Calculated properties

PtCa₂SrBa in P2/m, no. 10, zirconium substituting for calcium (Zr_{Ca}), 1/12 substitution by vdW-DF-C09 (remark: doubtful: it includes the strain energy of another functional's geometry) → substitution energy E_sub 1.1 eV
Ti₂Hf₃S₄Se₆, neutral sulfur vacancy defect (Vac_{S}) (site 2 of 4) in a sheet, pure-element reservoirs, 30-atom supercell by MACE-MPA-0 (machine-learned potential) → energy of formation 2.3 eV
Ti6Pb2O in P-3m1, (10-10) surface, 10.3 Å film by DFT-PBEsol → surface energy 1.4 J/m²
SrBa₃ in P6̄m2, no. 187, (112̄0) surface plane, d_slab = 4.3 Å by DFT-PBEsol → density of states within about 0.2 eV of the Fermi energy 1.907 states/eV per atom
Sc₅CO₅ in C2/m, no. 12, neutral oxygen vacancy defect (Vac_{O}) (site 1 of 3), pure-element reservoirs, 33-atom supercell by SevenNet-l3i5 (machine-learned potential) → energy of formation 6.7 eV
Nb₄GeC₂Sb in P6̄m2, no. 187, (112̄0) surface plane, d_slab = 8.2 Å by r2SCAN+SOC (remark: doubtful: it includes the strain energy of another functional's geometry) → surface energy 2.1 J/m²
In₂NbTa₂Se₆ in R32, no. 155 by DFT-r2SCAN → a 6.055 Å, unit cell dimension c 24.87 Å, volumetric mass density 7.307 g cm⁻³, average nearest-neighbour interatomic distance 2.710 Å, shortest nearest-neighbor distance 2.598 Å
wurtzite ZnTe in P63mc, Fe substituting for Zn, 25% Fe by DFT-HSE06 → maximum site-projected spin moment 3.508 μB
La2Ir4GeAs3 in P-4m2, neutral Ge-on-As antisite (5-fold site), 30-atom cell, from the pure elements by PET-OMat-S (machine-learned potential) → energy of formation -0.1 eV
Rb2LiAlH6 in Fm-3m, Ba substituting for Rb, 1 in 8 by DFT (LDA) → substitution energy E_sub -0.3 eV
Hf₂N₂O in P2₁/m, no. 11, arsenic substituting for nitrogen (As_{N}) (4-fold site), 1/16 substitution by DFT-r2SCAN (remark: doubtful: the cells may differ in a second way, such as a distortion that only some of them made, so their differences needn't come from the stated change) → average distance from the dopant site to its 4 nearest neighbors 2.643 Å
Mg2GeO4 in R-3 by DFT-r2SCAN → atomic volume 13 Å^3/atom [lab value: Mg2GeO4 (Fd-3m): volume = 10.01 Å³/atom (diffraction)]
Al₂LiNaSe₄ in I4̄, no. 82 by LDA+SOC → electron band mass 0.23 mₑ
orthorhombic perovskite calcium zirconate, tantalum substituting for calcium (Ta_{Ca}), 12.5% Ta substitution by DFT-HSE06 (remark: doubtful: the result may have an error that comes from the set-up or the analysis) → average distance from the dopant site to its 8 nearest neighbors 2.435 Å
CoRuSr₂O₆ in C2/m, no. 12, neutral ruthenium vacancy defect (Vac_{Ru}), 40-atom host supercell by DFT-PBEsol (remark: doubtful: two programs disagree under PBEsol) → maximum site-projected spin moment 1.580 μB
TiSnF₆ in C2/c, no. 15, neutral tin-on-titanium antisite defect (Sn_{Ti}), 48-atom host supercell by DFT-HSE06 → theoretical largest Eg near the Fermi energy 4.112 eV, theoretical energy of the lowest unoccupied state relative to the highest occupied state 4.112 eV